First-principles data

DFT-PBE gives Al3P2As (Cm) a formation energy of -0.58 eV/atom.
WC predicts that Co$_3$Pt$_2$Ni$_3$ (P4mm) has a magnetic moment of 0.97 μB/atom.
PET-OMAD-S (machine-learned potential) gives phenacite-type germanium(IV) nitride (-1.5% isotropic strain within the (0001) plane) an energy relative to the unstrained cell of 7.050 meV/atom and a mean in-plane stress, positive in tension of -6.152 GPa.
DFT-PBEsol gives CuAlW2O8 (P2) a formation energy of -2.12 eV/atom.
DFT (LDA) gives Ga$_4$S$_3$Te$_3$ (C2/m) (remark: doubtful: it includes the strain energy of another functional's geometry) a formation energy of -0.37 eV/atom.
SevenNet-0 (machine-learned potential) gives Sn$_2$SSe (P4/mmm) (+1.6% strain along [100], no Poisson relaxation) an energy relative to the unstrained cell of 1.595 meV/atom and a uniaxial stress, positive in tension of 1.191 GPa.
DFT-PBEsol gives HgMnSeTe (P3m1) a formation energy of -0.09 eV/atom.
DFT-PBE predicts that Pb$_2$RuNbO$_6$ (P4/mmm) (+2% isotropic strain within the (001) plane) has a lattice constant a of 4.134 Å, a lattice constant c of 7.927 Å, a density of 8.634 g/cm³, a mean distance to the nearest neighbour of 2.158 Å, a shortest distance from O to its first shell of neighbours of 1.948 Å and a longest distance from O to its first shell of neighbours of 2.067 Å.
GFN1-xTB (tight binding) gives SnSi$_4$ (R$\bar{3}$m) (+2.4% isotropic strain within the (10$\bar{1}$0) plane) a volume of 24.4 Å³/atom.
SevenNet-l3i5+D3(BJ) (machine-learned potential) gives GeHfO$_4$ (Cmmm) a volume of 11.1 Å³/atom. When GeHfO4 (I41/a) is measured, the volume is 10.34 Å³/atom (diffraction).
MACE-MPA-0 (machine-learned potential) predicts that Y$_2$Sc$_3$N$_5$ (C2/m) (-1.6% uniaxial deformation along [100]) has an energy relative to the unstrained cell of 3.760 meV/atom and a uniaxial stress, positive in tension of -5.755 GPa.
DFT-r2SCAN predicts that perovskite rubidium manganese trifluoride (+2.4% isotropic strain within the (001) plane) (remark: doubtful) has an energy relative to the unstrained cell of 6.171 meV/atom.
DFT-PBE gives GeHf3C3Sn (P3m1) a density of 8.712 g/cm³, a mean distance to the nearest neighbour of 2.217 Å, a lattice constant a of 3.514 Å, a lattice constant c of 13.60 Å and a mean distance from the Hf site to its first shell of neighbours of 2.148 Å.
PET-MAD-S 1.6+D3(BJ) (machine-learned potential) predicts that Cu$_2$GaAlO$_4$ (P$\bar{3}$m1) (+1% uniaxial deformation along [0001]) has a volume of 10.3 Å³/atom.
PET-MAD-S 1.6 (machine-learned potential) gives Zn$_2$TeSe (P$\bar{4}$m2) (+1% isotropic strain within the (100) plane) a volume of 25.9 Å³/atom.
DFT-PBEsol predicts that rutile titania (P4$_2$/mnm) (remark: doubtful) has a lowest optical phonon at the zone centre (negative if imaginary) of 82.92 cm⁻¹.